{"formula": "(001)-oriented CsI₃ surface", "sg": "#62", "case": "10.5 Å thick layer", "xc": "PBE", "computed Eg [eV]": 1.92, "measured": "bulk CsI3 (Pnma): band gap = 1.79 eV (single crystal)"}
{"formula": "ZnTe", "sg": "F-43m", "xc": "PBEsol", "cell volume per atom [Å^3/atom]": 27.9, "measured": "volume = 28.22 Å³/atom (diffraction)"}
{"formula": "(11-20)-oriented Al₂AsSb surface", "sg": "#156", "case": "12.5 Å thick layer", "xc": "HSE06", "E_vac − E_VBM [eV]": 5.31}
{"formula": "ZrHfCa₂S₆", "sg": "#146", "xc": "PBE", "crystal density [g cm⁻³]": 3.770, "average nearest-neighbor distance ⟨dNN⟩ [Å]": 2.600, "cell length a [Å]": 6.795, "c lattice constant [Å]": 17.92, "average bond length from Zr to its 6 closest atoms [Å]": 2.592, "average bond length from Hf to its 6 closest atoms [Å]": 2.566}
{"formula": "(110)-oriented AlZnIr₄B₄ surface", "sg": "#12", "case": "8.5 Å thick layer", "xc": "PBEsol", "average nearest-neighbor distance ⟨dNN⟩ [Å]": 2.158, "height difference between the highest and lowest nuclei in the film [Å]": 7.709, "minimum nearest-neighbour distance [Å]": 1.950}
{"formula": "(101)-oriented Ta₂Be surface", "sg": "#140", "case": "7.5 Å thick layer", "xc": "PBEsol", "average nearest-neighbor distance ⟨dNN⟩ [Å]": 2.444, "height difference between the highest and lowest nuclei in the film [Å]": 6.032, "minimum nearest-neighbour distance [Å]": 2.349}
{"formula": "MoO₃-II", "sg": "#11", "xc": "vdW-DF-C09", "remark": "doubtful", "conduction-band effective mass [m₀]": 0.94}
{"formula": "MnB₂", "sg": "#191", "xc": "PBE", "density of states within about 0.4 eV of the Fermi energy [states/eV per atom]": 0.210, "maximum site-projected spin moment [μB]": 2.494, "measured": "ordered moment = 2.6 μB (powder, for Mn, neutron diffraction)"}
{"formula": "CSi₃", "sg": "#156", "case": "arsenic replacing carbon (As_C) (site 1 of 2), site fraction 1/8", "xc": "GFN1-xTB (tight binding)", "density of states within about 0.4 eV of the Fermi energy [states/eV per atom]": 0.129}
{"formula": "(110)-oriented AlN surface", "sg": "#225", "case": "4.3 Å thick layer", "xc": "PBEsol", "surface energy γ [J/m²]": 3.69}
{"formula": "Ga₂AlIn₃S₆", "case": "nanosheet", "xc": "PBEsol", "formation enthalpy [eV per atom]": -0.60}
{"formula": "Ga₃InAs₂Sb₂", "sg": "#38", "case": "neutral antisite arsenic on the antimony sublattice (As_Sb) (next to 4 Ga), supercell of 32 atoms", "xc": "PBE", "computed energy gap between occupied and unoccupied states [eV]": 0.000}
{"formula": "(110)-oriented GeSiO₄ surface", "sg": "#20", "case": "15.0 Å thick layer", "xc": "LDA", "E_vac − E_VBM [eV]": 8.46}
{"formula": "2H-SiC", "case": "neutral carbon vacancy (V_C), (0001) biaxial strain ε = +1.5%, 36-atom cell, C-rich limit", "xc": "PBE", "ΔEf [eV]": 4.67}
{"formula": "GaIn₂Sb₃", "sg": "#8", "case": "tin replacing gallium (Sn_Ga), site fraction 1/5", "xc": "PBE", "remark": "doubtful: it includes the strain energy of another functional's geometry", "energy of substitution [eV]": 0.37}
{"formula": "PdPtSi₂", "sg": "#11", "case": "germanium replacing silicon (Ge_Si) (site 1 of 2), Ge doping level: 25%", "xc": "PBE", "density of states within about 0.4 eV of the Fermi energy [states/eV per atom]": 0.266}